Simulation summary

Task: estimate the PBE result for LiNbO3-type magnesium metasilicate.
Answer: theoretical smallest direct gap 5.107 eV
As measured, MgSiO3 (enstatite, Pbca) has a band gap of 8.8 eV (300 K, normal-incidence specular reflectance).

Q: What does PBE give for hcp Al in P63/mmc?
A: The density of states within about 0.2 eV of the Fermi level is 0.408 states/eV per atom.

Q: What does Stillinger-Weber (force field) give for a two-dimensional crystal of WS₂ (tungsten disulfide) (ε_biax = -2% in plane) (remark: without LO-TO splitting)?
A: The highest zone-center phonon is 486 cm-1.

Task: estimate the B3LYP result for Na2MoO4 in Cmcm.
Answer: theoretical smallest direct gap 6.253 eV
As measured, Na2MoO4 (Fd-3m) has an optical gap of 4.57 eV (absorption edge from [F(R)hv]^2 plot, UV-Vis diffuse reflectance).

Q: What does SevenNet-0 (machine-learned potential) give for Pd₆GeSi₂ in P6̄ (under 9 GPa pressure)?
A: The volume is 14 Å³/atom.

Task: estimate the LDA result for Janus SnSSe in P3m1.
Answer: electron effective mass 0.28 m_e

Q: What does PBE give for Mg₂NiAgSb₂ in I4̄c2?
A: The largest spin moment on one atom is 0.000 μB.

Task: estimate the PBEsol result for Ba2SnTiO6 in P4/mmm (on the lattice of Pb2SnTiO6).
Answer: theoretical smallest direct gap 2.123 eV

Q: What does PBEsol give for AgCu₇O₄ in C2/m (under biaxial strain of +1.5% in the (001) plane)?
A: The volume is 13 Å³/atom.

Task: estimate the GFN1-xTB (tight binding) result for R8 Si in R-3.
Answer: lowest optical phonon at the zone centre (negative if imaginary) 127.8 cm⁻¹

Q: What does r2SCAN give for ordered WS₁.₇₅Se₀.₂₅ in P3m1 (uniaxially strained by -2% along [112̄0])?
A: The theoretical smallest direct gap is 1.581 eV.

Q: What does LDA+U give for Mn₂ZrSnO₆ in R3?
A: The largest spin moment on one atom is 4.527 μB.

Task: estimate the LDA result for PbZnTe2 in R-3m (on the lattice of PbCdTe2) (remark: doubtful).
Answer: density of states within about 0.2 eV of the Fermi level 0.153 states/eV per atom

Q: What does SevenNet-0 (machine-learned potential) give for BaSrNb2O6 in P4/mmm (at 20 GPa)?
A: The volume is 13 Å³/atom.

Task: estimate the PBE result for rock-salt lithium chloride in Fm3̄m.
Answer: volume 17 Å³/atom
Measurements on it find a volume of 17.00 Å³/atom (diffraction).

Task: estimate the AM05 result for B2 AuCd.
Answer: theoretical band gap 0.0 eV

Q: What does PBEsol give for Al5BAs6 in P3m1?
A: The bulk modulus is 76 GPa.

Task: estimate the PBE result for InAlP2 in P3m1.
Answer: elastic Debye temperature 371.6 K

Task: estimate the HSE06@PBE result for SnGe2O6 in C2.
Answer: theoretical smallest direct gap 4.463 eV

Q: What does PBE give for MgPb₂S₂Se in Immm (under biaxial strain of -1.2% in the (001) plane)?
A: The longest distance from Mg to its first shell of neighbours is 2.909 Å and the strain normal to the (001) plane is 0.865 %.

Task: estimate the MACE-MPA-0+D3(BJ) (machine-learned potential) result for InPO₄ (indium phosphate) in I4₁/amd.
Answer: volume 11 Å³/atom
Experimentally, InPO4 (Cmcm) has a volume of 11.75 Å³/atom (diffraction).

Task: estimate the PBEsol result for MnAu in R3̄m (remark: not the ground state).
Answer: theoretical band gap 0.0 eV
As measured, MnAu (phase not stated) has a band gap of 0 eV (metallic, no gap).

Q: What does PBEsol give for Fe₂Co₃Ni₃ in P4mm (uniaxially strained by -1.5% along [110])?
A: The mean transverse strain is 0.430 %.

Q: What does GW (G₀W₀@PBE) give for ordered Na₀.₅Li₀.₅Cl in P4/mmm (under biaxial strain of -4.5% in the (001) plane)?
A: The theoretical band gap is 8.5 eV.

Q: What does PBE give for TaP (tantalum phosphide) in P6̄m2 (using the MoP cell parameters)?
A: The lowest optical phonon at the zone centre (negative if imaginary) is 409.8 cm⁻¹.

Q: What does LDA give for Li6CdCl8 in Fm-3m?
A: The density is 2.855 g/cm³, the mean distance to the nearest neighbour is 2.519 Å, the lattice constant a is 10.06 Å and the mean distance from the Cd site to its 6 nearest neighbours is 2.565 Å.

Task: estimate the PBE result for TaSbO5 in I4mm (at 5 GPa).
Answer: change in volume -4.092 %

Task: estimate the HSE06@PBE result for calcio-olivine (dicalcium silicate) (under biaxial strain of +2% in the (100) plane).
Answer: theoretical smallest direct gap 6.077 eV

Q: What does PBE0@PBE give for MgAlSe₂I in P2/m (shear strain of +3.6% between the [001] and [010] directions)?
A: The theoretical smallest direct gap is 2.938 eV.

Task: estimate the PBE result for ordered W₀.₇₅Mo₀.₂₅O₃ in R3̄.
Answer: formation energy -2.1 eV/atom

Task: estimate the SCAN result for NbWB4 in P-6m2 (remark: doubtful: it includes the strain energy of another functional's geometry).
Answer: formation energy -0.4 eV/atom

Q: What does PBE give for Ni₂AgCuSn₄ in P2/m?
A: The density of states within about 0.2 eV of the Fermi level is 0.403 states/eV per atom.